Computed values

PET-OMAD-S (machine-learned potential) run on zirconium copper silver silicide Zr₂Cu₃AgSi₄ (space group #21) finished: cell volume per atom = 14.7 Å³/atom
r²SCAN run on intermetallic Co₂₁Ni₂Pt (space group #71) finished: cell volume per atom = 11.0 Å³/atom
PBEsol run on SrRuNiSi2 (space group I-4m2) finished: cell volume per atom = 16.8 Å³/atom
PBEsol run on AsFeSb (space group #10) finished: cell volume per atom = 17.1 Å³/atom
PBEsol run on niobium vanadium carbide Nb₂V₂C₃ (space group #12) finished: cell volume per atom = 11.2 Å³/atom
LDA run on thallium bromide (space group #63) finished: cell volume per atom = 30.5 Å³/atom; vs experiment: TlBr (Pm-3m): volume 31.52 Å³/atom (diffraction)
r²SCAN run on Al₄CdGaInLa (space group #99) finished: cell volume per atom = 21.9 Å³/atom
vdW-DF-C09 run on LiBi (space group P4/mmm) finished: cell volume per atom = 23.7 Å³/atom
PBEsol run on C₃Hf₄O₂Zr₂ (space group #5) finished: cell volume per atom = 13.1 Å³/atom
r²SCAN run on intermetallic Hf₄FeZn (space group #123) (remark: doubtful: a missing or small moment may come from starting with too little spin, or none) finished: cell volume per atom = 18.4 Å³/atom
HSE06 run on tantalum tin oxide Ta₂SnO₆ (space group #12) finished: cell volume per atom = 14.6 Å³/atom; vs experiment: Ta2SnO6 (Cc): volume 12.85 Å³/atom (diffraction)
PBEsol run on Be₂SSe₄Zn₃ (space group #119) finished: cell volume per atom = 19.5 Å³/atom